DFT results

Compound & Symmetry & System & Functional & Remark & Result & measured \\
\hline
zirconium tin selenide (ZrSnSe4) & P2/m, no. 10 & phosphorus incorporated on the selenium sublattice (next to 2 Sn and 1 Zr), site fraction 1/16 & PBE+D3(BJ) & - & lattice constant a 5.885 Å; lattice constant b 3.774 Å; lattice constant c 6.733 Å; mean distance from the doped site to its 3 nearest neighbours 2.607 Å; change in volume per atom -1.031 % & - \\
Si9Ge3N16 & P1, no. 1 & - & LDA & - & energy of formation -1.16 eV per atom & - \\
zinc rhodium oxide & Fd-3m, no. 227 & - & r2SCAN & - & volume 11.1 Å³ per atom & volume 11.12 Å³/atom (diffraction) \\
selenium & P3121, no. 152 & neutral single vacancy, biaxially strained by -1% in the (0001) plane, cell of 27 atoms & PBE & - & calculated gap between filled and empty levels 0.000 eV & - \\
molybdenum ruthenium nitride (MoRuN2) & P63/mmc, no. 194 & (11-20) facet, film thickness 4.3 Å & optB88-vdW & doubtful: it includes the strain energy of another functional's geometry & surface energy 2.25 J/m² & - \\
BAs & P63/mmc & sheet, 1 layer & rev-vdW-DF2 & - & electron affinity 4.28 eV & - \\
Ni-In compound Ni2In3 & P-3m1, no. 164 & cadmium incorporated on the indium sublattice (6-fold site), site fraction 1/18 & r2SCAN & doubtful: it includes the strain energy of another functional's geometry & substitution energy 0.38 eV & - \\
SnSi2Ge3 & I-4m2, no. 119 & (100) facet, 8.2-Å-thick slab passivated with hydrogen & PBE & - & ionization potential 4.41 eV & - \\
BaSi2 & P6/mmm & (11-20) surface, 4.1 Å film & PBEsol & - & surface energy 0.67 J/m² & - \\
Cd2PI & P3m1, no. 156 & (11-20) facet, film thickness 10.9 Å & PBEsol & - & electron affinity 4.03 eV & - \\
β-cobalt aluminide & - & (110) facet, film thickness 8.0 Å & PBE & - & density of states within about 0.2 eV of the Fermi level 0.703 states/eV per atom & - \\
α-titanium nitride bromide & - & atomically thin sheet, 1L nanosheet & PBEsol & - & electron affinity 5.81 eV & - \\
indium gallium cadmium oxide (InGaCdO4) & R3m, no. 160 & - & PBE0@PBE & - & calculated band gap 2.90 eV & - \\
yttrium scandium indium nitride (YSc2In2N5) & R3m, no. 160 & - & PBEsol & - & calculated widest gap near the Fermi level 0.658 eV; calculated gap between filled and empty levels 0.658 eV & - \\
A-type lanthana & - & (0001) facet, film thickness 18.5 Å & PBE & - & mean distance to the nearest neighbour 2.442 Å; distance between the film's outermost nuclei 16.69 Å; shortest distance between two atoms 2.360 Å & - \\
aluminum oxide & R3m, no. 160 & gallium incorporated on the aluminum sublattice (5-fold site), site fraction 1/14 & MACE-MPA-0 (machine-learned potential) & - & substitution energy 3.28 eV & - \\
HZO & P-4m2, no. 115 & neutral hafnium vacancy, 24-site supercell, all Δμ = 0 relative to the elemental phases & AM05 & doubtful: it includes the strain energy of another functional's geometry & defect formation energy 16.72 eV & - \\
barium strontium copper oxide (BaSrCuO3) & Pmmn, no. 59 & - & SevenNet-l3i5 (machine-learned potential) & - & lowest optical phonon at the zone centre (negative if imaginary) 53.82 cm⁻¹ & - \\
orthorhombic nickel germanide & Pnma, no. 62 & (010) facet, film thickness 7.0 Å & LDA (VWN) & - & density of states within about 0.4 eV of the Fermi level 0.557 states/eV per atom & - \\
HfNi3 & P63/mmc & - & PBE & - & lattice constant a 5.274 Å; lattice constant c 4.294 Å & - \\
Mg-Ag-Au compound Mg4Ag3Au & Im-3m, no. 229 & - & r2SCAN+D3(BJ) & - & density of states within about 0.4 eV of the Fermi level 0.264 states/eV per atom & - \\
SrCaPBr & - & (110) film, about 9 Å thick (on the ordered crystal's own axes), with Zn for the outermost Ca & PBE & - & work function 4.10 eV & - \\
Ga3AlN2P2 & P3m1, no. 156 & - & MACE-MPA-0 (machine-learned potential) & - & elastic constant C44 46.48 GPa; Poisson's ratio (Hill average) 0.287; Vickers hardness (empirical estimate) 7.176 GPa & - \\
Sn2GeTe6 & - & atomically thin sheet & LDA & - & work function 5.25 eV & - \\
Ti-Co-Ni-Al compound TiCoNiAl & P4mm, no. 99 & tungsten incorporated on the titanium sublattice, W doping level: 12.5% & PBE & - & lattice constant a 2.827 Å; mean distance from the doped site to its 14 nearest neighbours 2.735 Å; change in volume per atom -1.329 % & - \\
Hf2CN & P-3m1, no. 164 & (10-10) facet, film thickness 10.9 Å & PBEsol & doubtful: it includes the strain energy of another functional's geometry & surface energy 2.81 J/m² & - \\
half-Heusler TiPtGe & F-43m, no. 216 & (110) facet, film thickness 10.5 Å & PW91 & doubtful: it includes the strain energy of another functional's geometry & surface energy 1.95 J/m² & - \\
Hf3ZrO8 & I-42m & Y substituting for Hf (site 2 of 2), 1 in 12 & PBE & - & lattice constant a 5.113 Å; lattice constant c 10.49 Å; mean distance from the doped site to its 4 nearest neighbours 2.253 Å; change in volume per atom 1.133 % & - \\
strontium cadmium zinc arsenide (SrCdZnAs2) & P3m1, no. 156 & neutral zinc-on-arsenic antisite defect (next to 3 Cd and 1 Zn), periodic cell with 45 atoms & PBEsol & doubtful & net spin moment of the cell 0.500 μB; largest spin moment on one atom 0.040 μB & - \\
Cd2SSe & Pmn21, no. 31 & (100) facet, film thickness 8.3 Å & LDA & - & ionization potential 6.10 eV & - \\
rutile molybdenum dioxide & - & (001) facet, film thickness 7.9 Å & PBE & doubtful: the cells may differ in a second way, such as a distortion that only some of them made, so their differences needn't come from the stated change & density of states within about 0.2 eV of the Fermi level 0.556 states/eV per atom; largest spin moment on one atom 0.002 μB & - \\
CdZn4S4Te & R3m & (11-20) surface, 6.0 Å film & PBE+D3(BJ) & - & electron affinity 3.52 eV & - \\